First-principles data

Calculations on MgCdZn4O6 (P2/m) (-0.8% biaxial strain in the (001) plane) with MACE-MPA-0 (machine-learned potential) yield an average volume per atom of 10.6 A^3/atom.
Calculations on titanium nitride (TiN) with PET-OMAD-S (machine-learned potential) yield an average volume per atom of 9.3 A^3/atom. Experimentally, it has a volume of 9.51 Å³/atom (diffraction).
With MACE-MPA-0 (machine-learned potential), we obtain for Ga2TaNbO8 (I-4m2) an average volume per atom of 11.4 A^3/atom.
Calculations on CaMnO2 (C2/m) with GGA-PBE yield an average volume per atom of 12.5 A^3/atom.
Calculations on CsCl-type cesium auride (Pm-3m) with SevenNet-l3i5+D3(BJ) (machine-learned potential) yield an average volume per atom of 38.4 A^3/atom. When it is measured, the volume is 38.71 Å³/atom (diffraction).
Calculations on In4PAs2Sb (Aem2) with GGA-PBE yield an average volume per atom of 30.4 A^3/atom.
Calculations on ScCuS2 (P3m1) with SCAN yield an average volume per atom of 18.0 A^3/atom. In experiments on ScCuS2 (P3m1), the volume is 18.40 Å³/atom (diffraction).
With GGA-PBEsol, we obtain for HfTaTi2Si4 (Pmmm) an average volume per atom of 15.3 A^3/atom.
Calculations on Ruddlesden–Popper bilayer strontium ruthenate (I4/mmm) (-3% [110] uniaxial strain) with GGA-PBEsol yield an average volume per atom of 12.7 A^3/atom. In experiments on unstrained Sr3Ru2O7 (I4/mmm), the volume is 12.96 Å³/atom (diffraction).
Calculations on titanium nitride bromide (TiNBr) (Cmmm) (under an applied pressure of 6 GPa) with r²SCAN yield an average volume per atom of 15.5 A^3/atom. In experiments on TiNBr (Pmmn) at ambient pressure, the volume is 18.26 Å³/atom (diffraction).
With SevenNet-0 (machine-learned potential), we obtain for MgAl (P2/m) an average volume per atom of 19.7 A^3/atom.
Calculations on SnCuPF (P4/mmm) with PET-MAD-S 1.6 (machine-learned potential) yield an average volume per atom of 17.4 A^3/atom.
Calculations on demicheleite-(Cl) (bismuth sulfochloride) (-1.5% [010] uniaxial strain) with LDA yield an average volume per atom of 23.6 A^3/atom. In the lab, unstrained BiSCl (Pnma) shows a volume of 25.79 Å³/atom (diffraction).
Calculations on HgGaO2 (Cmmm) with vdW-DF-cx yield an average volume per atom of 17.0 A^3/atom.
With PET-MAD-S 1.6 (machine-learned potential), we obtain for Cd6Se5Te (Cm) an average volume per atom of 29.9 A^3/atom.
With PET-OMat-S (machine-learned potential), we obtain for TaNbS5 (I4mm) an average volume per atom of 34.8 A^3/atom.
With GGA-PBE, we obtain for stannite Ag2ZnSnTe4 an average volume per atom of 33.6 A^3/atom.
With GGA-PBEsol, we obtain for alpha-NaVO2 (biaxially strained by +1.5% in the (001) plane) (remark: not the ground state) an average volume per atom of 10.4 A^3/atom.
Calculations on Ta4Ru2N3 (C2/m) (+0.75% biaxial strain in the (001) plane) with r²SCAN yield an average volume per atom of 12.9 A^3/atom.
With GGA-PBEsol, we obtain for AlInGa2S6 (R3) (biaxially strained by +1.2% in the (0001) plane) an average volume per atom of 19.1 A^3/atom.
Calculations on Al2NP (P-4m2) (biaxially strained by +1.6% in the (110) plane) with GGA-PBE yield an average volume per atom of 15.3 A^3/atom.
With rigid-ion Morse (force field), we obtain for BaCaSn2O6 (P4/mmm) an average volume per atom of 13.5 A^3/atom.
Calculations on VTaO4 (Cmmm) (at 20 GPa) with MACE-MPA-0 (machine-learned potential) yield an average volume per atom of 10.6 A^3/atom.
With GGA-PBE, we obtain for CoNiAl2 (P4/mmm) an average volume per atom of 11.9 A^3/atom.
With r²SCAN, we obtain for GaAlB2N4 (Cm) (biaxially strained by -1% in the (100) plane) an average volume per atom of 8.2 A^3/atom.
Calculations on Ba4Zr3SnO12 (P4/mmm) (biaxially strained by +2% in the (001) plane) with rigid-ion Morse (force field) yield an average volume per atom of 15.1 A^3/atom.
Calculations on B2 titanium aluminide (Pm-3m) with r²SCAN yield an average volume per atom of 16.0 A^3/atom.
Calculations on WMoSe4 (P-6m2) with PBE+D3(BJ) yield an average volume per atom of 19.7 A^3/atom.
Calculations on Pb4SSeTe2 (Pmmm) with GGA-PBE yield an average volume per atom of 32.3 A^3/atom.
With PET-OMAD-S (machine-learned potential), we obtain for Ga4PAs3 (Fmm2) an average volume per atom of 22.0 A^3/atom.
Calculations on NiAs-type platinum monobismuthide (P63/mmc) with LDA yield an average volume per atom of 22.5 A^3/atom. Experiment gives it a volume of 22.13 Å³/atom (diffraction).
With GGA-PBEsol, we obtain for hexagonal Laves phase CaMg2 an average volume per atom of 27.6 A^3/atom. As measured, CaMg2 (P63/mmc) has a volume of 28.74 Å³/atom (293 K, diffraction).